PBE+D3(BJ) run on AuVO2 (gold vanadium oxide) [#166], spins ferromagnetic finished: average DOS within approximately ±0.4 eV of the Fermi level = 0.489 states/eV per atom, spin polarisation in the vicinity of the Fermi level = 61.89 %, largest on-site spin moment = 0.772 Bohr magnetons
PET-MAD-S 1.6 (machine-learned potential) run on GaAlNSb [Pmm2] finished: lowest Γ-point phonon frequency excluding acoustic modes (imaginary reported as negative) = 94.03 cm^-1
DFT-r2SCAN run on ordered Sr0.5Ca0.5O [#166] finished: mean atomic volume = 15.4 Å^3/atom
DFT-PBEsol run on 10H-ZnS, +3% uniaxial strain along [11-20] finished: lattice parameter a = 3.780 Å, lattice constant c = 30.75 Å, mass density = 4.167 g/cm^3, mean nearest-neighbour (NN) spacing = 2.321 Å, minimum first-shell coordination distance d_min of S = 2.320 Å, maximum distance from S to its first-shell neighbors = 2.337 Å [experiment: unstrained ZnS (wurtzite 10H, P63mc): a = 3.824, c = 31.2 Å; unstrained ZnS (wurtzite 2H, P63mc): density 4.089 g/cm³ (X-ray density)]
DFT-r2SCAN run on LaBiFe2O6 (lanthanum bismuth iron oxide) [#146], +0.8% biaxial strain in the (0001) plane finished: lattice strain perpendicular to the (0001) planes = -0.657 %
Stillinger-Weber (force field) run on ordered Hg0.5Zn0.5Se0.5Te0.5 [#156] finished: mean atomic volume = 28.2 Å^3/atom
DFT-r2SCAN run on M'-LuTaO4 [P2/c] finished: formation energy per atom = -3.55 eV/atom
DFT-PBEsol run on FeGa2Te4 (iron gallium telluride) [#111], at 6 GPa finished: mean atomic volume = 25.6 Å^3/atom
revTPSS run on Na3BN2 [#14], -0.8% biaxial strain in the (100) plane finished: reciprocal of the direction-averaged inverse hole effective mass = 3.028 m_0
GFN1-xTB (tight binding) run on ordered Ge0.1875Si0.8125 [#8], +0.8% biaxial strain in the (001) plane finished: reciprocal of the direction-averaged inverse hole effective mass = 0.278 m_0, elastic strain energy = 1.271 meV atom⁻¹, average in-plane stress (σxx + σyy)/2 (tensile > 0) = 1.130 GPa
rSCAN run on R8 Ge finished: average DOS within approximately ±0.2 eV of the Fermi level = 0.089 states/eV per atom
DFT-r2SCAN run on ZrCo6Ge3Si3 [#187], +0.8% biaxial strain in the (0001) plane finished: lattice strain perpendicular to the (0001) planes = -0.432 %
DFT-r2SCAN run on K2PdCl4 (potassium palladium chloride) [#123], +0.75% biaxial strain in the (001) plane (remark: without LO-TO splitting) finished: maximum zone-center phonon frequency (no LO-TO splitting) = 321 cm^-1 [experiment: unstrained K2PdCl4 (P4/mmm): highest zone-centre phonon 332 cm⁻¹ (powder, far-infrared spectrum)]
PET-OMat-S (machine-learned potential) run on Mo2TiN3 (molybdenum titanium nitride) [#187] finished: lowest Γ-point phonon frequency excluding acoustic modes (imaginary reported as negative) = 133.4 cm^-1
DFT-r2SCAN run on Co-Ni-Al compound CoNi2Al3 [#123], -1% biaxial strain in the (001) plane finished: average DOS within approximately ±0.4 eV of the Fermi level = 0.408 states/eV per atom, spin polarisation in the vicinity of the Fermi level = 10.06 %, largest on-site spin moment = 0.646 Bohr magnetons
PBE+U run on Sr5Fe2V3O14 (strontium iron vanadium oxide) [#164] finished: magnetic moment per atom = 0.38 μB/atom